Computed values

## MoTe2, nanosheet, +1.5% uniaxial strain along the shortest lattice vector
GGA-PBE results
lattice constant a: 3.540 Å
lattice constant b: 6.333 Å
mean distance to the nearest neighbour: 2.761 Å
height between the outermost atoms: 4.150 Å
shortest distance from Te to its first shell of neighbours: 2.721 Å
longest distance from Te to its first shell of neighbours: 2.842 Å

## InCu3O2 (R-3m), biaxial ε∥ = +1.2%, (0001) plane
GGA-PBEsol results
lattice constant a: 5.803 Å
lattice constant c: 9.584 Å
density: 6.015 g/cm³
mean distance to the nearest neighbour: 1.934 Å
shortest distance from In to its first shell of neighbours: 2.459 Å
longest distance from In to its first shell of neighbours: 2.459 Å

## rutile PtO2 (P4_2/mnm)
GGA-PBEsol results
lattice constant a: 4.515 Å
lattice constant c: 3.198 Å
density: 11.57 g/cm³
mean distance to the nearest neighbour: 1.977 Å
observed: a = 4.485, c = 3.13 Å (powder); PtO2 (phase not stated): density 10200 kg/m³ (298 K)

## Pt3NiGe2Si2 (Pm), +0.8% biaxial strain in the (010) plane
GGA-PBE results
lattice constant a: 5.674 Å
lattice constant b: 3.574 Å
lattice constant c: 6.102 Å
density: 11.35 g/cm³
mean distance to the nearest neighbour: 2.416 Å
shortest distance from Ge to its first shell of neighbours: 2.446 Å

## NbAs2 (C2/m)
GGA-PBEsol results
lattice constant a: 9.334 Å
lattice constant b: 3.364 Å
lattice constant c: 7.772 Å
density: 7.583 g/cm³
mean distance to the nearest neighbour: 2.597 Å
β of the conventional cell: 119.4 °
observed: a = 9.354, b = 3.381, c = 7.799 Å (on the paper's own axes), density 7.41 g/cm³ (monoclinic)

## WMoGeSi3 (Amm2), -1.5% uniaxial strain parallel to [010]
GGA-PBE results
lattice constant a: 4.611 Å
lattice constant b: 4.531 Å
lattice constant c: 7.989 Å
density: 8.690 g/cm³
mean distance to the nearest neighbour: 2.611 Å
shortest distance from Ge to its first shell of neighbours: 2.627 Å

## CaZnSi2O6 clinopyroxene
DFT-LDA results
lattice constant a: 9.729 Å
lattice constant b: 8.796 Å
lattice constant c: 5.210 Å
density: 3.983 g/cm³
mean distance to the nearest neighbour: 1.726 Å
β of the conventional cell: 105.5 °
observed: a = 9.796, b = 8.978, c = 5.251 Å (X-ray diffraction, on the paper's own axes)

## Mg4NSbCl2 (I-4m2)
GGA-PBEsol results
lattice constant a: 5.108 Å
lattice constant c: 11.90 Å
density: 3.251 g/cm³
mean distance to the nearest neighbour: 2.400 Å

## Al6PAs5 (Pm), biaxial ε∥ = -1.5%, (001) plane
r²SCAN results
lattice constant a: 6.805 Å
lattice constant b: 3.931 Å
lattice constant c: 9.843 Å
density: 3.579 g/cm³
mean distance to the nearest neighbour: 2.409 Å
shortest distance from Al to its first shell of neighbours: 2.371 Å

## HgZnSe2 (P3m1), -1% uniaxial strain parallel to [0001]
GGA-PBEsol results
lattice constant a: 4.158 Å
lattice constant c: 6.808 Å
density: 6.905 g/cm³
mean distance to the nearest neighbour: 2.498 Å
shortest distance from Se to its first shell of neighbours: 2.434 Å
longest distance from Se to its first shell of neighbours: 2.623 Å

## KYS2 (R-3m), biaxial ε∥ = -3%, (0001) plane
GGA-PBE results
lattice constant a: 3.931 Å
lattice constant c: 22.49 Å
density: 3.179 g/cm³
mean distance to the nearest neighbour: 2.847 Å
shortest distance from S to its first shell of neighbours: 2.739 Å
longest distance from S to its first shell of neighbours: 2.739 Å
observed: unstrained KYS2 (α-NaFeO2 type, R-3m): a = 4.022, c = 21.85 Å

## Co3Pd2 (I4/mmm), spins ferromagnetic
GGA-PBEsol results
lattice constant a: 2.612 Å
lattice constant c: 17.89 Å
density: 10.60 g/cm³
mean distance to the nearest neighbour: 2.516 Å

## PbSiSe3 (R3m)
rev-vdW-DF2 results
lattice constant a: 3.663 Å
lattice constant c: 32.63 Å
density: 6.204 g/cm³
mean distance to the nearest neighbour: 2.634 Å
shortest distance from Se to its first shell of neighbours: 2.535 Å
longest distance from Se to its first shell of neighbours: 2.773 Å

## Sc3InN4 (P21/m), +0.75% uniaxial strain along [100]
r²SCAN results
lattice constant a: 5.598 Å
lattice constant b: 3.221 Å
lattice constant c: 10.64 Å
density: 5.367 g/cm³
mean distance to the nearest neighbour: 2.247 Å
shortest distance from In to its first shell of neighbours: 2.309 Å

## Hf2SnO6 (P-3m1), at 2.5 GPa
GGA-PBEsol results
lattice constant a: 3.519 Å
lattice constant c: 8.895 Å
density: 9.952 g/cm³
mean distance to the nearest neighbour: 2.166 Å
shortest distance from Sn to its first shell of neighbours: 2.173 Å
longest distance from Sn to its first shell of neighbours: 2.248 Å

## Ga4Se3S (P3m1), -2% biaxial strain in the (0001) plane
PBE+D3(BJ) results
lattice constant a: 3.663 Å
lattice constant c: 15.93 Å
density: 4.916 g/cm³
mean distance to the nearest neighbour: 2.430 Å
shortest distance from Ga to its first shell of neighbours: 2.372 Å
longest distance from Ga to its first shell of neighbours: 2.453 Å

## Tl3BiV2O8 (P-3m1)
PBE+U results
lattice constant a: 5.934 Å
lattice constant c: 8.073 Å

## GaAs (P6_3/mmc), external pressure of 4 GPa
GGA-PBEsol results
lattice constant a: 3.653 Å
lattice constant c: 6.239 Å
density: 6.661 g/cm³
mean distance to the nearest neighbour: 2.623 Å
observed: GaAs (zincblende, F-43m) at ambient pressure: density 5.316 g/cm³ (300 K)

## gamma-TiH (P4_2/mmc), external pressure of 10 GPa
DFT-LDA results
lattice constant a: 2.810 Å
lattice constant c: 4.482 Å
density: 4.587 g/cm³
mean distance to the nearest neighbour: 1.797 Å
shortest distance from Ti to its first shell of neighbours: 1.797 Å
longest distance from Ti to its first shell of neighbours: 1.797 Å

## Ta4Nb3C7 (R3m)
GGA-PBEsol results
lattice constant a: 3.144 Å
lattice constant c: 53.90 Å
density: 11.73 g/cm³
mean distance to the nearest neighbour: 2.218 Å
shortest distance from Ta to its first shell of neighbours: 2.212 Å
longest distance from Ta to its first shell of neighbours: 2.225 Å

## Pb2ZrSnO6 (Fm-3m), external pressure of 2.5 GPa
GGA-PBEsol results
lattice constant a: 8.156 Å
density: 8.818 g/cm³
mean distance to the nearest neighbour: 2.201 Å
shortest distance from Sn to its first shell of neighbours: 2.028 Å
longest distance from Sn to its first shell of neighbours: 2.028 Å
change in volume: -1.422 %

## In5Al2As5Sb2 (R3m)
r²SCAN results
lattice constant a: 4.329 Å
lattice constant c: 74.25 Å
density: 5.151 g/cm³
mean distance to the nearest neighbour: 2.593 Å

## YBaCuFeO5 (P4mm), +1.5% uniaxial strain along [001]
DFT-LDA results
lattice constant a: 3.810 Å
lattice constant c: 7.472 Å
density: 6.517 g/cm³
mean distance to the nearest neighbour: 2.039 Å
shortest distance from Fe to its first shell of neighbours: 1.838 Å
longest distance from Fe to its first shell of neighbours: 1.938 Å
observed: unstrained YBaCuFeO5 (P4mm): a = 3.871, c = 7.663 Å (powder XRD)

## Pt3Zn3SnSb (Pmm2), biaxial ε∥ = +1.5%, (100) plane
GGA-PBE results
lattice constant a: 4.770 Å
lattice constant b: 6.237 Å
lattice constant c: 4.724 Å
density: 12.07 g/cm³
mean distance to the nearest neighbour: 2.682 Å
shortest distance from Sb to its first shell of neighbours: 2.703 Å